- VAlO<sub>4</sub> (space group P-42<sub>1</sub>m, #113): PBEsol (remark: without LO-TO splitting) highest zone-center phonon 851 cm⁻¹
- ordered Hf<sub>0.75</sub>Zr<sub>0.25</sub>O<sub>2</sub> (space group Pmm2, #25), biaxially strained by -2.4% in the (100) plane: PBE volume 11 Å³ per atom
- SnMn<sub>2</sub>CoO<sub>6</sub> (space group R3, #146): MACE-MPA-0 (machine-learned potential) (remark: without LO-TO splitting) highest zone-center phonon 548 cm⁻¹
- SbScSe<sub>2</sub>Te (space group R3m, #160): PBE+D3(BJ) (remark: without LO-TO splitting) highest zone-center phonon 255 cm⁻¹
- GeC (space group Imm2, #44): r2SCAN+rVV10 (remark: doubtful: it includes the strain energy of another functional's geometry) formation energy 0.8 eV per atom
- marcasite-type RuSb<sub>2</sub> (space group Pnnm, #58): PET-MAD-S 1.6+D3(BJ) (machine-learned potential) volume 21 Å³ per atom; vs observed: volume 21.05 Å³/atom (diffraction)
- Ni<sub>3</sub>PtRu<sub>3</sub>Fe (space group P-4m2, #115): PET-OMat-S (machine-learned potential) elastic constant C44 144.7 GPa
- HfPI (space group P3m1, #156): PBE+D3(BJ) (remark: doubtful) hole mass (harmonic mean over directions) 1.031 m_e
- Al<sub>12</sub>W<sub>2</sub>NbTa (space group Pmmm, #47): r2SCAN formation energy -0.3 eV per atom
- NiSrBaF<sub>6</sub> (space group Aea2, #41): r2SCAN largest spin moment on one atom 1.750 μB
- Sn<sub>5</sub>Li<sub>13</sub> (space group P-3m1, #164), uniaxial strain ∥ [1-100]: +1.6%: r2SCAN density of states within about 0.4 eV of the Fermi level 0.178 states/eV per atom, energy relative to the unstrained cell 0.910 meV/atom, uniaxial stress, positive in tension 0.949 GPa
- Zn<sub>2</sub>CdMgTe<sub>4</sub> (space group P-4m2, #115): MACE-MPA-0 (machine-learned potential) (remark: without LO-TO splitting) highest zone-center phonon 258 cm⁻¹
- CuLiAgS<sub>2</sub> (space group I-4m2, #119): PBEsol lattice constant a 3.639 Å, lattice constant c 11.77 Å, density 5.169 g/cm³, mean distance to the nearest neighbour 2.440 Å, shortest distance from Li to its first shell of neighbours 2.302 Å, longest distance from Li to its first shell of neighbours 2.573 Å
- MgCu2-type V<sub>2</sub>Zr, +2.4% equibiaxial strain in (001), other strain components zero: MACE-MPA-0 (machine-learned potential) energy relative to the unstrained cell 13.36 meV/atom, mean in-plane stress, positive in tension 5.023 GPa
- Sc2SSeTe, 2D sheet: PBE+SOC (remark: doubtful) electron affinity 4.5 eV
- ordered GaP<sub>0.2</sub>As<sub>0.8</sub> (space group Cm, #8): r2SCAN+D4 (remark: doubtful: it includes the strain energy of another functional's geometry) formation energy -0.5 eV per atom
- zincblende MgSe: GW (G0W0@PBE) calculated band gap 4.0 eV; vs observed: band gap 4.05 eV (zinc blende, 300 K)
- ordered Cd<sub>0.5</sub>Hg<sub>0.5</sub>Te (space group P3m1, #156): SevenNet-0 (machine-learned potential) shear modulus (Hill average) 9.49 GPa, Young's modulus (Hill average) 26.05 GPa, elastic constant C11 46.55 GPa, elastic constant C12 29.93 GPa, elastic constant C13 24.28 GPa, elastic constant C33 56.57 GPa
- OsRb<sub>2</sub>Br<sub>6</sub> (space group Fm-3m, #225): r2SCAN volume 32 Å³ per atom
- TiS3 (space group P21/m): r2SCAN+D3(BJ) density 3.253 g/cm³, mean distance to the nearest neighbour 2.239 Å, lattice constant a 4.973 Å, lattice constant b 3.400 Å, lattice constant c 8.767 Å, β of the conventional cell 97.33 °; vs observed: density 3.22 g/cm³ (pycnometry), a = 4.968, b = 3.401, c = 8.81 Å (295 K, powder X-ray diffraction, on the paper's own axes)
- Ni<sub>2</sub>Fe<sub>2</sub>N (space group P4/mmm, #123), biaxially strained by -2.4% in the (001) plane: PBE strain normal to the (001) plane 1.690 %
- InCuO<sub>2</sub> (space group P4mm, #99): PBEsol density of states within about 0.2 eV of the Fermi level 0.302 states/eV per atom, mean Fermi velocity 5.527 10⁵ m/s
- Ga<sub>3</sub>InTe<sub>2</sub>Se<sub>2</sub> (space group P3m1, #156): PBE+D3(BJ) volume 28 Å³ per atom
- Sn (space group Imma, #74): PBEsol volume 27 Å³ per atom; vs observed: Sn (I41/amd): volume 27.06 Å³/atom (298 K, diffraction)